Simulation summary

DFT (PBEsol) gives a substitutional nitrogen impurity at the oxygen site (1-fold site) in tetragonal PTO (16.7% N-doped, under +0.5% (001) epitaxial strain) (remark: doubtful: the moment doesn't fit the electron count, so bands are partly filled on this k-mesh) a theoretical widest gap in the density of states around EF of 0.900 eV and a theoretical occupied-unoccupied gap of 0.000 eV.
DFT (r2SCAN) predicts that a substitutional nitrogen impurity at the oxygen site (next to 1 Hf and 2 W) in HfW₂TiO₈ in Cmmm (substituted fraction x = 1/16) has a lattice constant a of 6.675 Å, a lattice parameter b of 6.896 Å, a lattice parameter c of 5.924 Å, an average nearest-neighbor distance at the 3-coordinate dopant site of 2.049 Å and an atomic volume change ΔΩ/Ω0 of 0.070 %.
revPBE+D3(BJ) gives Ge substituting for Ga in Ga4As3P in P-43m (1 in 16) (remark: doubtful: it includes the strain energy of another functional's geometry) a substitution energy E_sub of 1.46 eV.
WC gives a (111)-oriented surface of Ba (barium) in Fm3̄m (d_slab = 14.3 Å) (remark: doubtful: it includes the strain energy of another functional's geometry) a surface energy of 0.32 J m-2.
r²SCAN+SOC gives a (100)-oriented surface of TiWO₄ in I4̄m2 (d_slab = 3.9 Å) a work function φ of 3.98 eV.
DFT (PBE) gives LaAgOS (lanthanum silver oxysulfide) in P4/nmm a V/N of 19.0 A^3/atom. Experimentally, LaAgOS (P4/nmm) has a volume of 18.74 Å³/atom (diffraction).
DFT-LDA gives a substitutional bismuth impurity at the lead site in rock-salt lead selenide in Fm3̄m (substituted fraction x = 1/16) a theoretical widest gap in the density of states around EF of 0.238 eV and a theoretical occupied-unoccupied gap of 0.000 eV. Experiment gives undoped PbSe (halite, Fm-3m) a band gap of 0.27 eV.
DFT (PBEsol) predicts that a (010)-oriented surface of PtNiGe₂ in P2₁/m (d_slab = 5.4 Å) has a work function φ of 4.73 eV.